Calculated properties

Within DFT (PBEsol), full-Heusler FeCo₂Si is found to have a theoretical density of 7.859 g cm⁻³, an average nearest-neighbor distance ⟨d_NN⟩ of 2.401 Å, a lattice constant a of 5.546 Å and an average of the 8 shortest interatomic distances from the Fe site of 2.401 Å. As measured, it has a = 5.64 Å (Heusler).
Fe₂Pt₂Co₃ [I4/mmm, #139] was studied in DFT (PBE), where its theoretical density equals 12.63 g cm⁻³, its average nearest-neighbor distance ⟨d_NN⟩ equals 2.559 Å, its lattice constant a equals 2.660 Å, its c-axis lattice parameter equals 25.22 Å and its average of the 12 shortest interatomic distances from the Co site equals 2.574 Å.
ZrSnTe₄ [P4̄m2, #115] was studied in DFT (PBEsol), where its theoretical density equals 6.517 g cm⁻³, its average nearest-neighbor distance ⟨d_NN⟩ equals 2.935 Å, its lattice constant a equals 4.940 Å, its c-axis lattice parameter equals 7.523 Å and its average of the 2 shortest interatomic distances from the Te site equals 2.935 Å.
Within DFT (PBEsol), CsHfF3 [Pm-3m] is found to have a theoretical density of 7.263 g cm⁻³, an average nearest-neighbor distance ⟨d_NN⟩ of 2.373 Å, a lattice constant a of 4.383 Å and an average of the 6 shortest interatomic distances from the Hf site of 2.192 Å.
CdZnTe₂ [I4/mcm, #140] was studied in DFT (PBEsol), where its theoretical density equals 7.275 g cm⁻³, its average nearest-neighbor distance ⟨d_NN⟩ equals 2.936 Å, its lattice constant a equals 7.361 Å, its c-axis lattice parameter equals 7.296 Å and its average of the 4 shortest interatomic distances from the Cd site equals 2.847 Å.
InGaO₃ [R3m, #160] was studied in DFT (PBE), where its theoretical density equals 6.229 g cm⁻³, its average nearest-neighbor distance ⟨d_NN⟩ equals 1.955 Å, its lattice constant a equals 5.476 Å, its c-axis lattice parameter equals 7.162 Å and its average of the 6 shortest interatomic distances from the Ga site equals 1.994 Å.
stishovite (SiO₂) was studied in DFT (PBE), where its theoretical density equals 4.133 g cm⁻³, its average nearest-neighbor distance ⟨d_NN⟩ equals 1.774 Å, its lattice constant a equals 4.236 Å, its c-axis lattice parameter equals 2.690 Å and its smallest separation between any silicon atom and another atom equals 1.774 Å. Measurements on SiO2 (P42/mnm) find a density of 4.29 g/cm³ (stishovite (rutile structure), 298 K) and a = 4.179, c = 2.665 Å (powder).
rock-salt YN was studied in DFT (PBE), where its theoretical density equals 5.795 g cm⁻³, its average nearest-neighbor distance ⟨d_NN⟩ equals 2.452 Å, its lattice constant a equals 4.904 Å and its average of the 6 shortest interatomic distances from the Y site equals 2.452 Å. As measured, it has a density of 5.9 g/cm³ (cubic, theoretical density) and a = 4.877 Å (NaCl type, 296 K).
Within DFT (PBEsol), CrWN₂ [Cm, #8] is found to have a theoretical density of 10.51 g cm⁻³, an average nearest-neighbor distance ⟨d_NN⟩ of 2.007 Å, a lattice constant a of 3.890 Å, a cell parameter along the b axis of 3.889 Å, a c-axis lattice parameter of 5.840 Å and a β (conventional cell) of 109.3 °.
Ga₃AlP₂As₂ [I2₁2₁2₁, #24] was studied in DFT (PBE), where its theoretical density equals 4.185 g cm⁻³, its average nearest-neighbor distance ⟨d_NN⟩ equals 2.418 Å, its lattice constant a equals 5.621 Å, its cell parameter along the b axis equals 5.622 Å and its c-axis lattice parameter equals 22.50 Å.
Within DFT (PBEsol), Ga₄PAs₂Sb [P1, #1] (P1 order with 60% unlike pairs) is found to have a theoretical density of 5.163 g cm⁻³, an average nearest-neighbor distance ⟨d_NN⟩ of 2.427 Å, a lattice constant a of 6.995 Å, a cell parameter along the b axis of 8.090 Å and a c-axis lattice parameter of 8.091 Å.
Within DFT (PBE), TiVSi₄ [Amm2, #38] is found to have a theoretical density of 4.261 g cm⁻³, an average nearest-neighbor distance ⟨d_NN⟩ of 2.484 Å, a lattice constant a of 3.568 Å, a cell parameter along the b axis of 3.484 Å, a c-axis lattice parameter of 13.24 Å and an average of the 10 shortest interatomic distances from the V site of 2.610 Å.